Simulation summary

According to r2SCAN, Co9NiH2 (P4/m) has a magnetic moment per atom of 1.39 μB per atom.

According to r2SCAN+rVV10, rhombohedral BiYTeSe2 (R3m) has a crystallographic density Dx of 6.41 g/cm3, a formation energy with respect to competing phases of 34 meV atom⁻¹ and an atomization energy per atom of 4.19 eV atom⁻¹.

According to r2SCAN+rVV10, tetragonal Sn2IrRhTa2 (I-42d) has a crystallographic density Dx of 12.72 g/cm3, a formation energy with respect to competing phases of -1 meV atom⁻¹ and an atomization energy per atom of 6.74 eV atom⁻¹.

At the r2SCAN level, ScNp2O6 (Immm) shows a formation energy per atom of -3.55 eV atom⁻¹.

According to r2SCAN, hexagonal NiCo (P63/mmc) has a magnetic moment per atom of 1.27 μB per atom. As measured, NiCo (alloy, Fm-3m) has a saturation moment per atom of 1.235 μB (magnetic induction).

At the HSE06 level, monoclinic AuCuSe4 (P21/m) shows a calculated smallest direct gap of 1.15 eV.

At the HSE06 level, orthorhombic CuNa2P (Cmcm) shows a calculated bandgap energy of 1.32 eV.

At the r2SCAN+U level, MnTeO2F4 (P-1) shows a crystallographic density Dx of 4.36 g/cm3 and a formation energy with respect to competing phases of 79 meV atom⁻¹.

According to r2SCAN, sodalite-type SiO2 has a formation energy per atom of -3.00 eV atom⁻¹. In the lab, SiO2 (cristobalite) shows a formation enthalpy of -909.5 kJ/mol (298 K).

According to r2SCAN, tetragonal PdSc2Si2 (P4/mbm) has an average volume per atom of 16.9 A^3/atom.

According to PBE, cubic AlBaNaF6 (F-43m) has a magnetic moment per atom of 0.00 μB per atom.

At the r2SCAN+rVV10 level, triclinic NaF2 (P-1) shows an average volume per atom of 12.8 A^3/atom.

At the r2SCAN+rVV10 level, orthorhombic AlFrHBr3 (Pnma) shows a magnetic moment per atom of 0.00 μB per atom.

At the r2SCAN+rVV10 level, orthorhombic Hg3Cs2S4 (Ibam) shows a magnetic moment per atom of 0.00 μB per atom.

At the HSE06 level, Cs5AuSe2 (Cm) shows a formation energy per atom of -0.87 eV atom⁻¹.

At the r2SCAN+U level, monoclinic CrHF2 (C2/c) shows a crystallographic density Dx of 3.43 g/cm3 and a formation energy with respect to competing phases of 95 meV atom⁻¹.

According to HSE06+D3, tetragonal PtPdBr4 (P41) has a calculated bandgap energy of 2.05 eV.

At the r2SCAN+rVV10 level, NaLa2IrO6 (P21/c) shows a magnetic moment per atom of 0.00 μB per atom.

According to HSE06, CaUO4 (R-3m) has a calculated smallest direct gap of 4.13 eV.

At the r2SCAN level, monoclinic FeBi2KO6 (P21) shows a formation energy per atom of -1.35 eV atom⁻¹.

According to r2SCAN+U, monoclinic Cr2KF6 (Cm) has a largest site-resolved magnetic moment of 3.05 μ_B, a magnetization of 0.64 T and a lowest energy among non-FM spin configurations, referenced to FM of 18 meV per magnetic atom.

At the r2SCAN level, cubic SnHf3 (Pm-3m) shows a magnetic moment per atom of 0.00 μB per atom.

According to G0W0@r2SCAN, CdBrF (Pmmn) has a lowest direct Eg^QP (G0W0 from r2SCAN) of 4.54 eV and an Eg,dir − Eg (G0W0 on r2SCAN) of 0.13 eV.

According to PBE, monoclinic Cr2MnKTe3 (Pm) has a formation energy per atom of -0.36 eV atom⁻¹.

According to r2SCAN+U, triclinic CuMnC2O6 (P-1) has a crystallographic density Dx of 4.04 g/cm3 and a formation energy with respect to competing phases of 7 meV atom⁻¹.

At the r2SCAN level, trigonal Cu2GdCaGe2 (P-3m1) shows a magnetic moment per atom of 1.18 μB per atom.

At the r2SCAN level, hexagonal CuSrSi (P-6m2) shows a magnetic moment per atom of 0.00 μB per atom.

According to HSE06, orthorhombic Si2N3H (Cmc21) has a calculated bandgap energy of 6.56 eV.

According to HSE06, hexagonal Co2LiNaO4 (P63/mmc) has a calculated smallest direct gap of 4.24 eV.

According to r2SCAN, triclinic CrNaKN2 (P-1) has a magnetic moment per atom of 0.00 μB per atom.

According to r2SCAN, GdNb4C5 (R-3m) has a crystallographic density Dx of 8.10 g/cm3, a formation energy with respect to competing phases of 34 meV atom⁻¹, an atomization energy per atom of 7.35 eV atom⁻¹ and an electronic DOS g(EF) of 0.30 per eV per atom.

At the PBE level, rhombohedral Tl3LiSiS4 (R3m) shows a formation energy per atom of -0.60 eV atom⁻¹.